anti-B-sesquioxide-type trimagnesium dinitride by GGA-PBEsol (remark: without LO-TO splitting) => highest zone-center phonon 663 cm⁻¹
baddeleyite-type hafnium(IV) oxide, +4.5% [100]/[010] shear strain by r²SCAN (remark: without LO-TO splitting) => highest zone-center phonon 783 cm⁻¹; vs experiment: unstrained HfO2 (P21/c): highest zone-centre phonon = 773 cm⁻¹ (Raman scattering)
monoclinic CuCdGaS3 (space group No. 8) by r²SCAN (remark: without LO-TO splitting) => highest zone-center phonon 372 cm⁻¹
hexagonal NbPdSi (space group No. 194) by HSE (remark: without LO-TO splitting) => highest zone-center phonon 341 cm⁻¹